crystal & space group & case & functional & remark & result & expt. \\
\hline
CrI2 & P21 & -2% uniaxial strain along [100] & LDA & - & magnetic moment 0.00 μB/atom & - \\
δ-TaN & No. 225 & - & PBE & - & crystallographic density D$_x$ 15.04 g/cm³; mean distance to the closest neighbouring atom 2.208 Å; unit-cell edge length a 4.416 Å; avg. NN distance at the Ta site (6 neighbors) 2.208 Å & density = 15.6 g/cm³ (δ, fcc), a = 4.33 Å (cubic) \\
orthorhombic SrV$_2$Ta$_2$O$_9$ & No. 36 & - & PBE+U & - & unit-cell edge length a 24.78 Å; b lattice parameter 5.615 Å; unit-cell edge length c 5.514 Å & - \\
tetragonal Sr$_3$NiO$_4$F & No. 140 & - & PBE+U & - & average volume per atom 14.8 A^3/atom & - \\
HfRuSe4 (hafnium ruthenium selenide) & P4/mmm, tetragonal & - & PW91 & - & near-Fermi-level density of states (DOS, window half-width ≈ 0.2 eV) 0.357 states/eV per atom & - \\
Bi$_2$SeTe$_2$ & - & free-standing 2D crystal & HSE06@PBE & - & calculated E$_g$ 1.48 eV & - \\
SnHf2SiO8 & Immm & - & PBE & doubtful: it includes the strain energy of another functional's geometry & ΔH$_f$ -2.69 eV atom⁻¹ & - \\
trigonal Hf$_4$Nb & No. 164 & at a pressure of 1 GPa & AM05 & - & calculated E$_g$ 0.00 eV & - \\
monoclinic NiPt$_3$Si$_4$ & No. 6 & +2.4% equibiaxial strain in (001), other strain components zero & PBE & - & mean distance to the closest neighbouring atom 2.410 Å; smallest first-neighbour distance of nickel 2.388 Å; longest Ni–neighbour distance in the first coordination sphere 2.919 Å & - \\
Sr4AuInN2 & Amm2 & +2.4% uniaxial strain along [100] & PBEsol & - & longest In–neighbour distance in the first coordination sphere 2.927 Å; mean strain normal to the load axis -0.644 % & - \\
tetragonal Cu$_2$MnSnS$_4$ & No. 82 & - & RPBE & - & average volume per atom 21.9 A^3/atom & - \\
cristobalite-type BPO$_4$ & No. 82 & - & PBEsol & - & average volume per atom 10.2 A^3/atom & volume = 10.38 Å³/atom (diffraction) \\